DFT results

crystal	symmetry	case	functional	average volume per atom [A^3/atom]	lab value
Ga₂N₄SiZn	Pc	-	r2SCAN	10.8	-
N₂O₇Zr	Pna2₁	-	r2SCAN+rVV10	12.1	-
B₄In₃	C2/m	-	PBEsol	15.9	-
Pa2CrSi2	C2/m	no spin	r2SCAN	18.5	-
BaCuFeO₅Y	P4mm	-	r2SCAN+U	12.9	-
LiFeAlH6	R3	-	r2SCAN	7.6	-
Zn3SnGe2Sb2Te2	I-4m2	-	r2SCAN+rVV10	28.3	-
Zr2Zn2Sn	P4/m	-	r2SCAN	19.3	-
Zr6NS5O21F15	P1	-	r2SCAN	17.1	-
Ba₅Pb₂Te₄	R-3m	-	r2SCAN	42.3	-
O₄VW	Pbcn	-	r2SCAN	10.5	-
wurtzite GaN	-	-	r2SCAN+rVV10	11.3	volume 11.52 Å³/atom (diffraction)
MgMnSe₆Ta₂	P1	-	r2SCAN+rVV10	21.9	-
CuMoN₃Sr	P2₁/c	NM calculation	r2SCAN	15.2	-
Th2SbON	P3m1	-	r2SCAN+rVV10	21.4	-
B₂Ni₂Tc	C2/m	-	r2SCAN	9.2	-